compound  symmetry  case  method  remark  result  experiment
Rb2K2Zn2SiGe  Cm  Cm order with 67% unlike pairs  r²SCAN  -  atomic volume 32.6 A^3/atom  -
C2I4O2Pt2  #15  at p = 4 GPa  rVV10  -  calculated Eg 1.13 eV  -
CrPt5  P4/mmm  -0.5% biaxial strain in the (001) plane  GGA-PBEsol  -  calculated Eg 0.00 eV  -
CrTa4VB6  #10  -  r²SCAN  -  ⟨dNN⟩ (V site, 6-fold coordination) 2.162 Å  -
indium orthovanadate  #88  -  B1WC  -  calculated Eg^dir 3.193 eV  -
hexagonal tripotassium bismuthide  #194  at p = 4 GPa  GGA-PBEsol  -  volumetric strain -19.48 %  -
CuFeBr2I2  #1  -  r²SCAN+rVV10  doubtful: it includes the strain energy of another functional's geometry  E_f -0.68 eV/atom  -
Ga2B4As3Sb3  #156  -  r²SCAN+rVV10  -  atomic volume 18.8 A^3/atom  -
WNi4Al  #216  fixed WMn4Al cell  HSE03  -  calculated Eg 0.00 eV  -
ZrPd5Ga  #123  -  MACE-MPA-0 (machine-learned potential)  -  bulk modulus 147 GPa  -
YC  Cmcm  -  optB88-vdW  -  N(E) within ~0.2 eV of EF 0.487 states/eV per atom; avg. Fermi velocity vF 4.513 10⁵ m/s  -
Ca3FeRuO8  #160  -  GGA-PBEsol  doubtful  E_f -1.90 eV/atom  -
AgNi2VS4  #111  -  HSE  doubtful: it includes the strain energy of another functional's geometry  E_f -0.70 eV/atom  -
BaAgNaSe2  #67  fixed BaAgCuSe2 cell  r²SCAN+D3(BJ)  -  electron band mass 0.20 m₀  -
strontium orthoplumbate  #139  -  GGA-PBEsol  -  lowest q = 0 optical phonon frequency ν_opt (minus sign if imaginary) -64.96 cm⁻¹; orientationally averaged electronic relative permittivity εr,∞ 4.679; zero-frequency electronic refractive index (directional average) 2.163  -
AgCd2InSe4  #8  -  HSE  -  calculated Eg 0.74 eV  -
LaAlTa2O8  I-4  -  GGA-PBEsol  -  atomic volume 11.4 A^3/atom  -
InAl3P3Sb  #25  under uniaxial strain of +2% in the [001] direction  rev-vdW-DF2  -  atomic volume 24.4 A^3/atom  -
FeRhPd2  #123  FM configuration  LDA (VWN)  -  N(E) within ~0.4 eV of EF 1.107 states/eV per atom; electron spin polarization in an energy window around EF -16.02 %; largest atomic spin magnetic moment 3.131 μB  -
Sr2CdZnO2Te2  P3m1  -  HSE  -  C13 27.75 GPa; C33 69.07 GPa; C44 21.30 GPa; VRH Poisson's ratio 0.289; longitudinal sound velocity vl (polycrystalline) 3.830 km s⁻¹; transverse acoustic velocity vT in polycrystalline form 2.087 km s⁻¹  -
zinc diphosphide  #33  at p = 20 GPa  PET-MAD-S 1.6 (machine-learned potential)  -  atomic volume 16.4 A^3/atom  ZnP2 (P43212) at ambient pressure: volume 19.82 Å³/atom (diffraction)
Nb3Ru4Ni  #139  -  PET-OMat-S (machine-learned potential)  -  C44 89.23 GPa; VRH Poisson's ratio 0.365; longitudinal sound velocity vl (polycrystalline) 5.537 km s⁻¹; transverse acoustic velocity vT in polycrystalline form 2.551 km s⁻¹; Debye temperature (elastic) 344.9 K  -
PdAuSb2  #164  at p = 2 GPa  GGA-PBEsol  -  atomic volume 21.3 A^3/atom  -
C14H14Cl2N2OZn  P-1  at 2 GPa  r²SCAN+D3(BJ)  -  calculated Eg^dir 1.957 eV  -
K2PtI6  P4/mnc  -  LDA  -  atomic volume 33.1 A^3/atom  volume 37.90 Å³/atom (diffraction)
Mo2Ag3Co3  Amm2  -3% uniaxial strain along [010]  GGA-PBEsol  -  N(E) within ~0.2 eV of EF 1.055 states/eV per atom; largest atomic spin magnetic moment 0.123 μB; strain energy per atom 8.103 meV/atom; stress along the uniaxial loading direction (positive for tension) -6.508 GPa  -
PdCo3Ni4Ge4  #156  -  rMS-RPBEl  doubtful: the cells may be in different spin or electronic states, so their differences needn't come from the stated change  N(E) within ~0.4 eV of EF 0.750 states/eV per atom  -
CsKMoBr6  #216  fixed CsKUBr6 cell  HSE  -  net magnetization 0.22 μB/atom  -
LaFCl2  #160  -  r²SCAN+D3(BJ)  -  direction-averaged hole mass mh (harmonic mean) 1.140 m₀  -
magnesium metaniobate  #162  -  r²SCAN  -  E_f -2.94 eV/atom  MgNb2O6 (Pbcn): formation enthalpy -2576 kJ/mol (powder, DSC heat of reaction of MgO with Nb2O5)
TiFePtZn  #216  -  OFR2  doubtful: it includes the strain energy of another functional's geometry  E_f -0.50 eV/atom  -
BaMnOsO6  #162  -  TASK  -  net magnetization 0.28 μB/atom  -